Computed values

Compound; Symmetry; Case; Method; Calculated bandgap [eV]; lab value
LaCu2BiS4; P2/m, monoclinic; -; HSE06 hybrid DFT; 0.94; -
Na2Li2SeTe; P4mm, tetragonal; -; HSE06 hybrid DFT; 2.86; -
Al2BP2As; I-4m2, tetragonal; -; WC; 0.58; -
brannerite-type ZnV2O6; -; (010) plane strained biaxially by +3%; r²SCAN0; 4.77; unstrained ZnV2O6 (C2/m): band gap 2.09 eV (powder, diffuse reflectance)
Nb2V3Mo; R-3m; -1% biaxial strain in the (0001) plane; LDA (VWN); 0.00; -
Hf8Ni4As3P; Cm, monoclinic; (001) plane strained biaxially by +0.75%; DFT (PBEsol); 0.00; -
Y3InS6; Cmc21, orthorhombic; lattice parameters set to Bi3InS6 values; HSE06 hybrid DFT; 3.30; -
CrNi; P4/mmm, tetragonal; lattice parameters set to CrPt values; PBEsol+DMFT; 0.00; -
Ga4Al2N5P; Cm; at 6 GPa; r²SCAN0; 2.07; -
Ti4MnCu; P4/mmm, tetragonal; -; r2SCAN meta-GGA; 0.00; -
Ru4IrRhSi2; P-4m2; -; HSE06 hybrid DFT; 0.00; -
ordered BaZn0.5Cd0.5; Imm2, orthorhombic; -; r²SCAN+SOC; 0.00; -
η-AuSn4; Ccce; +1.5% shear strain between [010] and [001]; DFT (PBEsol); 0.00; -
Bi2Si3O9; P63/m, hexagonal; -; PBEsol+D3(BJ); 3.66; -
V2WO8; Cmm2; -1% biaxial strain in the (001) plane; DFT (PBEsol); 0.89; -
As; P42/mnm, tetragonal; -; sX-LDA; 0.00; As (grey amorphous): band gap 1.2 eV (300 K)
VPt3; Pm-3m; -; SOGGA; 0.00; -
Ag2CdSiS2Se2; C2, monoclinic; -0.8% [010] uniaxial strain; MGGAC; 1.62; -
In2Se3; R-3m, rhombohedral; under 2 GPa pressure; DFT (PBEsol); 0.00; In2Se3 (β, R-3m) at ambient pressure: band gap 1.31 eV
MgCoPtIn; P4/mmm; -; r²SCAN-L; 0.00; -
Mn3Ge; P63/mmc; -; PBEsol+DMFT; 0.00; Mn3Ge (phase not stated): band gap 0 eV (a metal, no gap)
NbWB2; Amm2, orthorhombic; -; r2SCAN meta-GGA; 0.00; -
Sn7Si5; Pm; -; DFT (PBEsol); 0.00; -
Zn2Sc3AlO8; R-3m, rhombohedral; -; HSE06 hybrid DFT; 5.03; -